DFT results

HSE run on ordered GaP0.4As0.6 (I-4m2) finished: theoretical smallest direct gap = 1.907 eV; vs measured: GaP0.4As0.6 (alloy, F-43m): band gap 1.91 eV (300 K)
OFR2 run on MgLaCuP2 (P3m1) finished: formation energy = -1.00 eV per atom
WC run on Ca2LaNbO6 (R-3) finished: volume = 14.3 Å³ per atom
GGA-PBEsol run on IrRuGe4 (P4/mmm) finished: lowest optical phonon at the zone centre (negative if imaginary) = 81.82 cm⁻¹